HfSn2Se6 in C2/m, #12, Se_i^0 defect, 27-atom cell, from the pure elements by PET-MAD-S 1.6 (machine-learned potential) (remark: doubtful: it includes the strain energy of another functional's geometry) => energy of formation 1.73 eV
Li2CSe3 in P63/mcm by DFT (PBE) => density of states N(E) averaged over approximately EF ± 0.4 eV 0.181 states/eV per atom
CdBeSeTe in P3m1, #156, (11-20) face, 6.2 Å film by PBE0@PBE => computed smallest valence-to-conduction band gap at the same k-point 3.429 eV
LuNi2B2C in I4/mmm, #139, (100) face, 3.4 Å film by PW91 => density of states N(E) averaged over approximately EF ± 0.2 eV 0.502 states/eV per atom
orthorhombic GeS by HSE06@PBE => computed smallest valence-to-conduction band gap at the same k-point 1.814 eV [lab value: smallest direct gap 1.59 eV (single crystal, 295 K, photoreflectance)]
Ta2NbVN4 in P3m1, #156, W_Nb defect (site 2 of 2), 16.7% W by DFT (PBEsol) => a-axis length 2.906 Å, c-axis lattice parameter 21.74 Å, average distance from the dopant site to its 6 nearest neighbors 2.148 Å, relative variation of the volume per atom -0.217 %
2H-MoTe2 in P63/mmc, sheet, 3 layers by PBE0@PBE => electron affinity 3.37 eV [lab value: MoTe2 (P63/mmc): electron affinity 4.14 eV (film, 5.6 nm, UPS valence edge combined with the Tauc gap)]
Ga2AlN3 in Cm, #8, Cu_i^0 defect, 36-atom cell, from the pure elements by DFT (PBE) => energy of formation 5.96 eV
ordered AlP0.2As0.6Sb0.2 in R3m, #160, (11-20) face, 8.1 Å film by revTPSS (remark: doubtful: it includes the strain energy of another functional's geometry) => γ_surf 0.66 J/m2
InGaPAs in Cm by GFN1-xTB (tight binding) => V/N 24.4 Å³ per atom
ordered GeTe0.25Se0.75, atomically thin sheet by DFT (PBE) => electron affinity 3.40 eV
InGa2AlO6 in Cm by r2SCAN+D4 => V/N 10.9 Å³ per atom